First-principles data

According to vdW-DF-C09, Ca3V2O8 (space group C2/m) has a formation energy per atom of -3.1 eV atom⁻¹. Experimentally, Ca3V2O8 (R3c) has a formation enthalpy of -3777.9 kJ/mol (298 K). According to PET-MAD-S 1.6 (machine-learned potential), monoclinic ZnMg2PbSe4 (space group Pm, No. 6) (remark: without LO-TO splitting) has a maximum zone-center phonon frequency (no LO-TO splitting) of 284 cm⁻¹. At the r2SCAN+rVV10 level, tetragonal CoTa4Si (space group I422, No. 97) (+1.6% axial strain along [110] at fixed cross-section) shows a density of states N(E) averaged over approximately EF ± 0.2 eV of 0.867 states/eV per atom, a strain energy per atom of 4.984 meV atom⁻¹ and an axial stress under uniaxial loading (tensile positive) of 6.197 GPa. According to r²SCAN, orthorhombic Al3As2Sb (space group Imm2, No. 44) (remark: without LO-TO splitting) has a maximum zone-center phonon frequency (no LO-TO splitting) of 355 cm⁻¹. At the GGA-PBEsol level, monoclinic Sc6As3TeSe2 (space group C2/m, No. 12) (remark: without LO-TO splitting) shows a maximum zone-center phonon frequency (no LO-TO splitting) of 282 cm⁻¹. According to CHGNet 0.3.0 (machine-learned potential), tetragonal AlGe2Sb (space group I-42d, No. 122) ((001) plane strained biaxially by +1.6%, remaining dimensions unchanged) (remark: doubtful: it relaxed to a cell whose proportions differ from the given one's by over 8%; without LO-TO splitting) has a maximum zone-center phonon frequency (no LO-TO splitting) of 271 cm⁻¹. According to PET-OMAD-S (machine-learned potential), monoclinic NiAs2 (space group C2/c, No. 15) has a mean atomic volume of 17 Å3/atom. When NiAs2 (Pnnm) is measured, the volume is 16.29 Å³/atom (diffraction). According to MS-PBEl, CrRh (space group P4/mmm) has a density of states N(E) averaged over approximately EF ± 0.4 eV of 0.927 states/eV per atom. At the SevenNet-0 (machine-learned potential) level, monoclinic Ga2Lu2SiGe3O14 (space group C2/m, No. 12) (remark: doubtful: the cell and its end members may not have kept one structure) shows a formation energy referenced to the R-3m phases of Lu4SiGe3O14 and Ga4SiGe3O14 of -9.230 meV atom⁻¹. According to GGA-PBEsol, Ga3BP3As (space group Amm2) (remark: without LO-TO splitting) has a maximum zone-center phonon frequency (no LO-TO splitting) of 620 cm⁻¹. At the DFT-LDA level, cubic double perovskite TaAlSr2O6 (remark: doubtful: it includes the strain energy of another functional's geometry) shows a formation energy per atom of -3.6 eV atom⁻¹. According to GGA-PBEsol, Ba2SnF8 (space group C2/m) has a Hill shear modulus of 13.49 GPa, a polycrystalline Young's modulus (Hill) of 37.02 GPa, a maximum zone-centre vibrational frequency of the computational cell of 577.6 cm⁻¹, a Hill-averaged Poisson ratio of 0.372, a longitudinal sound velocity vl (polycrystalline) of 3.819 km s⁻¹ and a vt (polycrystal) of 1.723 km s⁻¹. At the DD-r2SCANH level, orthorhombic CrCuO2 (space group Cmcm, No. 63) shows a calculated Eg of 2.9 eV. Experimentally, CrCuO2 (R-3m) has a band gap of 3.2 eV. According to PET-OMAD-S (machine-learned potential), rhombohedral Al3NO3 (space group R-3m, No. 166) has a mean atomic volume of 9 Å3/atom. At the HSE level, monoclinic Bi2Ba2O5 (space group P21/c, No. 14) (remark: without LO-TO splitting) shows a maximum zone-center phonon frequency (no LO-TO splitting) of 606 cm⁻¹. According to r²SCAN, Cu2CdSiSSe3 (space group Cm) (-1.6% uniaxial strain along [100]) has a strain energy per atom of 1.299 meV atom⁻¹ and an axial stress under uniaxial loading (tensile positive) of -1.215 GPa. According to DFT-LDA, tetragonal Pd2PtIn (space group P4/mmm, No. 123) has a density of states N(E) averaged over approximately EF ± 0.2 eV of 0.788 states/eV per atom and an avg. Fermi velocity vF of 3.711 10⁵ m/s. According to LAK, Hf2Al (space group P63/mmc) has a formation energy per atom of -0.3 eV atom⁻¹. According to GGA-PBEsol, monoclinic Pb2O3 (space group P21/c, No. 14) (external pressure of 12 GPa) has a lowest Γ-point phonon frequency excluding acoustic modes (imaginary reported as negative) of 48.11 cm⁻¹. At the AM05 level, wurtzite InP (space group P63mc, No. 186) (remark: without LO-TO splitting) shows a maximum zone-center phonon frequency (no LO-TO splitting) of 324 cm⁻¹. When InP (zinc blende, F-43m) is measured, the highest zone-centre phonon is 305 cm⁻¹ (single crystal, 300 K, Raman scattering). At the HSE level, HfCuIn (space group P63mc) (remark: without LO-TO splitting) shows a maximum zone-center phonon frequency (no LO-TO splitting) of 211 cm⁻¹. According to r²SCAN, NbAsP (space group C2/m) (+3.6% shear strain between [001] and [010]) (remark: without LO-TO splitting) has a maximum zone-center phonon frequency (no LO-TO splitting) of 375 cm⁻¹. At the GGA-PBEsol level, Ca2Cu4Te3Se (space group Cm) shows a calculated Eg of 0.6 eV. At the GGA-PBEsol level, tetragonal Rb2SeCl4IBr (space group I4mm, No. 107) ([100], [001] shear strain component = +0.75%) shows an ε∞ (isotropic average) of 4.300 and a directionally averaged long-wavelength refractive index of 2.074. At the r2SCAN+D3(BJ) level, orthorhombic CdMgSSe (space group Pmc21, No. 26) (remark: without LO-TO splitting) shows a maximum zone-center phonon frequency (no LO-TO splitting) of 354 cm⁻¹. According to HSE, orthorhombic Co2CaSiGe (space group Fmm2, No. 42) has a density of states N(E) averaged over approximately EF ± 0.4 eV of 0.225 states/eV per atom. At the rVV10 level, monoclinic HSbS2 (space group C2/m, No. 12) (+0.8% (010) biaxial strain) shows a calculated Eg of 1.2 eV. According to MACE-MPA-0+D3(BJ) (machine-learned potential), CsLiSnBr4Cl2 (space group C2) has a vt (polycrystal) of 1.169 km s⁻¹ and a ΘD (elastic) of 118.7 K. According to r²SCAN, tetragonal NiCu2W (space group P4/mmm, No. 123) has a formation energy per atom of 0.5 eV atom⁻¹. At the MACE-MPA-0 (machine-learned potential) level, Ag2In2TeSe3 (space group C2) shows a mean atomic volume of 31 Å3/atom. According to OFR2, tetragonal Al7MgBa2 (space group P-4m2, No. 115) has a formation energy per atom of -0.3 eV atom⁻¹. At the TM level, orthorhombic ordered Cd0.25Zn0.75O (space group Amm2, No. 38) (remark: doubtful: the cell isn't fully relaxed) shows a me* of 0.08 m0.